Ag3Ni3TeO8 (C2/m), neutral Ni-on-Ag antisite (site 1 of 2), 30-atom cell | DFT-r2SCAN | mean outward shift of the defect site's first shell of neighbours: -0.355 Å | largest shift of a host atom: 0.355 Å
Rh3PtAl4 (P4/mmm) | DFT-r2SCAN | volume: 13.5 Å³/atom
Nb₂NiS₄Se₂ (C2/m, No. 12) | r²SCAN+D3(BJ) | density of states within about 0.2 eV of the Fermi level: 0.180 states/eV per atom
Al₁₂W (Im3̄, No. 204), zinc replacing aluminum, 1 in every 24 substituted | AM05 | density of states within about 0.4 eV of the Fermi level: 0.384 states/eV per atom
Ni₅Ir (C2/m, No. 12) | DFT-PBEsol | net moment: 0.50 μB/atom
MgNi2In4 (R-3m), (10-11) surface, 11.1 Å film | DFT-r2SCAN | surface energy: 0.90 J/m2
gallium(I) tetrachloroaluminate (P2₁/c, No. 14), (001) surface plane, 4.7 Å thick layer | vdW-DF3-opt2 | calculated band gap: 4.38 eV
ZnMgBa₂Ge₂ (C2/m, No. 12) | DFT-PBEsol | density of states within about 0.4 eV of the Fermi level: 0.344 states/eV per atom | energy of mixing from BaZnGe and BaMgGe in the P63/mmc structure: 15.43 meV/atom
GaNiHf (P6̄2m, No. 189), (101̄0) surface plane, 11.8 Å thick layer | DFT-r2SCAN | density of states within about 0.2 eV of the Fermi level: 0.515 states/eV per atom
CaPtCuGa2 (I-4m2), (100) surface, 4.1 Å film | vdW-DF-cx (remark: doubtful: it includes the strain energy of another functional's geometry) | surface energy: 1.22 J/m2
Ga2S2Se (I41md), Hg substituting for Ga, 1 in 12 | DFT-PBEsol (remark: doubtful) | net spin moment of the cell: 0.231 μB | largest spin moment on one atom: 0.054 μB
Al₁₂Cu₃Ag (Fmmm, No. 69) | TM | density of states within about 0.4 eV of the Fermi level: 0.292 states/eV per atom
Al₄CuAg₂Ir (P3m1, No. 156) | DFT-r2SCAN | energy of formation: -0.29 eV/atom
CoFe₂Si (I4/mmm, No. 139) | DFT-r2SCAN (remark: doubtful) | bulk modulus: 179 GPa
wurtz-kesterite SnZnLi₂S₄, lead replacing lithium (site 1 of 2), 1 in every 8 substituted | DFT-r2SCAN | calculated widest gap near the Fermi level: 1.415 eV | calculated gap between filled and empty levels: 0.331 eV; vs experiment: undoped SnZnLi2S4 (Pc): band gap = 2.87 eV (powder, diffuse reflectance)
Ge₂Si (C2, No. 5), neutral germanium-site vacancy (site 4 of 4), supercell of 24 atoms, under silicon-rich conditions | DFT-PBEsol | defect formation energy: 2.61 eV
Cu₄Sc₃Y (P4/mmm, No. 123), hafnium replacing scandium (site 1 of 3), 1 in every 12 substituted | PET-OMat-S (machine-learned potential) | substitution energy: 0.37 eV
CaSrGe (P4/nmm, No. 129) | DD-PBE0 | calculated widest gap near the Fermi level: 0.718 eV | calculated gap between filled and empty levels: 0.718 eV
Zn₅Mg₂O₇ (Cm, No. 8), neutral oxygen-site vacancy (site 5 of 7), simulation box of 28 atoms | DFT-HSE06 | mean outward shift of the defect site's first shell of neighbours: -0.152 Å | largest shift of a host atom: 0.167 Å
Ti2NbCo (P4/mmm), (110) surface, 4.2 Å film | DFT-r2SCAN | density of states within about 0.2 eV of the Fermi level: 0.912 states/eV per atom
Cu₂STe (I4̄2d, No. 122), neutral sulfur-site vacancy, 32-atom supercell, referenced to the pure elements | SevenNet-l3i5 (machine-learned potential) | defect formation energy: 1.02 eV
Ta₂PtSe₆, molybdenum replacing tantalum in a sheet, 1 in every 6 substituted | r²SCAN-L | density of states within about 0.4 eV of the Fermi level: 0.215 states/eV per atom
La2Ni3Si2 (C2/m), (001) surface, 5.9 Å film | WC (remark: doubtful: it includes the strain energy of another functional's geometry) | surface energy: 1.86 J/m2
AlNiTe2Br2 (P-1) | rev-vdW-DF2 | energy of formation: -0.60 eV/atom